First-principles data

Hf2ZrTiO8 (Pmm2), at 15 GPa / PBE / mean atomic volume: 10.3 A^3/atom
full-Heusler AlFe$_{2}$Nb, biaxially strained by +1.5% in the (001) plane / PBE / mean atomic volume: 13.2 A^3/atom
PtNi (P-6m2, No. 187), ε_[0001] = +3.6%, uniaxial / LDA / mean atomic volume: 13.0 A^3/atom
K$_{2}$PNO$_{6}$ (Pm, No. 6) / SevenNet-0 (machine-learned potential) / mean atomic volume: 18.3 A^3/atom
Al$_{9}$Co$_{2}$Eu (P6/mmm, No. 191) / PET-OMat-S (machine-learned potential) / mean atomic volume: 17.4 A^3/atom; vs measured: volume 17.40 Å³/atom (293 K, diffraction)
rock-salt YS (Fm-3m) / WC / mean atomic volume: 20.4 A^3/atom; vs measured: volume 20.65 Å³/atom (diffraction)
manganese metagermanate ilmenite / r2SCAN / mean atomic volume: 10.4 A^3/atom; vs measured: MnGeO3 (Pbca): volume 12.20 Å³/atom (diffraction)
rock-salt NaCl (Fm-3m) / LDA / mean atomic volume: 20.4 A^3/atom; vs measured: volume 22.43 Å³/atom (diffraction)